DFT results

compound, space group, case, measured, method, remark, result
Cd₂Bi, P6₃/mmc, at the lattice parameters of In₂Bi, -, DFT-PBEsol, doubtful, density of states within about 0.2 eV of the Fermi level 0.533 states/eV per atom
GaSc₅N₆, Amm2, -0.5% (001) biaxial strain, -, DFT-PBEsol, -, electron effective mass 0.47 electron masses
K2MoCl6, Fm-3m, -, formation enthalpy = -1464 kJ/mol, SevenNet-l3i5 (machine-learned potential), -, formation energy -1.45 eV per atom
SnPb3Se3Te, Pm, -, -, rVV10, -, mean distance from the Pb site to its 3 nearest neighbours 3.108 Å
PdSb₂, C2/c, -1.2% (001) biaxial strain, -, DFT-PBEsol, -, longest distance from Pd to its first shell of neighbours 2.586 Å; strain normal to the (001) plane 1.364 %
TiCrO₂, P3̄m1, -, -, DFT-PBE, doubtful, density 5.310 g/cm³; mean distance to the nearest neighbour 2.160 Å; lattice constant a 2.953 Å; lattice constant c 5.462 Å; mean distance from the O site to its 6 nearest neighbours 2.185 Å
β-Lu₂Si₂O₇, -, -, -, optB88-vdW, -, electron effective mass 0.48 electron masses
SrNb₂O₆, P4/mmm, +2.25% (001) biaxial strain, "unstrained SrNb2O6 (P21/c): band gap = 4.18 eV (powder, UV-vis diffuse reflectance absorption edge)", HSE06@PBE, -, calculated smallest direct gap 4.013 eV
delta-TaN, Fm3̄m, -, "density = 15.6 g/cm³ (δ, fcc), a = 4.336 Å (δ, NaCl type, 298 K)", DFT-PBEsol, -, density 15.42 g/cm³; mean distance to the nearest neighbour 2.189 Å; lattice constant a 4.379 Å; mean distance from the Ta site to its 6 nearest neighbours 2.189 Å
C₂Si₃, Imm2, -, -, DFT-PBEsol, -, density 3.045 g/cm³; mean distance to the nearest neighbour 1.842 Å; lattice constant a 2.903 Å; lattice constant b 16.87 Å; lattice constant c 4.822 Å; mean distance from the C site to its 4 nearest neighbours 1.841 Å
Ge₂N₂O, Cmc2₁, -3.6% (100) biaxial strain, -, HSE06@PBE, -, calculated band gap 4.12 eV
BaSr₂Ru₃O₉, P4/mmm, -2% [100] uniaxial strain, -, MACE-MPA-0 (machine-learned potential), -, "energy relative to the unstrained cell 2.213 meV/atom; uniaxial stress, positive in tension -2.748 GPa"
GaAl₂B₃N₆, Amm2, pressurized to 2 GPa, -, HSE06@PBE, -, calculated band gap 3.39 eV
NiSi2, Fm-3m, "-3% uniaxial strain along [001], other dimensions held", -, DFT-PBE, -, density of states within about 0.2 eV of the Fermi level 0.288 states/eV per atom; mean Fermi velocity 6.358 10⁵ m/s
GaB2N3, Imm2, "+1.6% biaxial strain in the (001) plane, other dimensions held", -, GW (G0W0@PBEsol), -, calculated smallest direct gap 4.504 eV
VGe₃, Pm3̄n, "+2.4% uniaxial deformation along [111], cell otherwise fixed", -, DFT-PBEsol, -, magnetic moment 0.41 μB per atom